compound & symmetry & case & method & remark & result & experimental value \\
\hline
Ni$_2$CoTi & P4/mmm, tetragonal & +2% biaxial strain in the (001) plane, other dimensions held & PBEsol+DMFT & - & largest lasting moment of a d shell in the paramagnet 0.355 μB; largest instantaneous moment of a d shell 1.616 μB; mass enhancement of the quasiparticles 1.601 & - \\
Sc$_5$Sb$_4$S & I4/m, tetragonal & - & HSEsol & - & density of states within about 0.2 eV of the Fermi level 0.209 states/eV per atom & - \\
C$_4$H$_6$O$_2$S$_2$ & P-1, triclinic & at 4.5 GPa & DD-r2SCANH & - & computed smallest direct gap 4.939 eV & - \\
SnPb$_4$Se$_2$Te$_3$ & R-3m, rhombohedral & +0.75% biaxial strain in the (0001) plane & CHGNet 0.3.0 (machine-learned potential) & - & energy relative to the unstrained cell 0.218 meV/atom; mean in-plane stress, positive in tension 0.139 GPa & - \\
PbBF$_5$ & Pmn2$_1$, orthorhombic & - & SevenNet-0 (machine-learned potential) & - & lowest optical phonon at the zone centre (negative if imaginary) -58.77 cm⁻¹ & - \\
AlGa & R-3m & -1.5% biaxial strain in the (0001) plane & DFT-PBEsol & doubtful: the k-mesh, or the interpolation on it, may be too coarse & lowest optical phonon at the zone centre (negative if imaginary) 84.22 cm⁻¹ & - \\
Zr$_2$N$_2$Te & P-3m1, trigonal & -0.75% uniaxial strain along [11-20] & hybrid DFT (HSE06) & - & density of states within about 0.2 eV of the Fermi level 0.074 states/eV per atom & - \\
USi$_3$ & Pm-3m, cubic & +0.5% biaxial strain in the (001) plane & DFT (r2SCAN) & - & density of states within about 0.2 eV of the Fermi level 0.692 states/eV per atom; mean Fermi velocity 4.517 10⁵ m/s; energy relative to the unstrained cell 0.716 meV/atom; mean in-plane stress, positive in tension 1.367 GPa & - \\
red lead (Pb$_3$O$_4$) & - & -2% biaxial strain in the (100) plane & DFT-PBEsol & - & volume 18.4 Å³ per atom & unstrained Pb3O4 (P42/mbc): volume 18.20 Å³/atom (293 K, diffraction) \\
URuGa$_{5}$ & P4/mmm & +0.8% uniaxial strain along [001] & PET-OMat-S (machine-learned potential) & - & energy relative to the unstrained cell 0.356 meV/atom; uniaxial stress, positive in tension 0.762 GPa & - \\
VInCaF$_6$ & P312, trigonal & -1% uniaxial strain along [0001] & hybrid DFT (HSE06) & - & largest spin moment on one atom 1.867 μB; energy relative to the unstrained cell 0.580 meV/atom; uniaxial stress, positive in tension -0.257 GPa & - \\
Sn$_7$S$_5$Se$_2$ & R-3m, rhombohedral & at 4 GPa & DFT (r2SCAN) & - & volume 23.7 Å³ per atom & - \\
PbBaGe$_2$O$_6$ & Fm-3m, cubic & on the lattice of SrPbGe2O6 & hybrid DFT (HSE06) & - & computed smallest direct gap 1.942 eV & - \\
AlCo$_4$Ti$_5$ & P4/mmm, tetragonal & - & DFT-PBEsol & doubtful & density of states within about 0.2 eV of the Fermi level 1.022 states/eV per atom; spin polarisation near the Fermi level 11.80 % & - \\
Ni2In-type CaH$_2$ & P6$_3$/mmc, hexagonal & started as P63/mmc & r2SCAN+D3(BJ) & - & volume 10.9 Å³ per atom & CaH2 (Pnma): volume 11.98 Å³/atom (diffraction) \\
RhPdNi2Ge2 & P4mm & - & BEEF-vdW & - & computed band gap 0.00 eV & - \\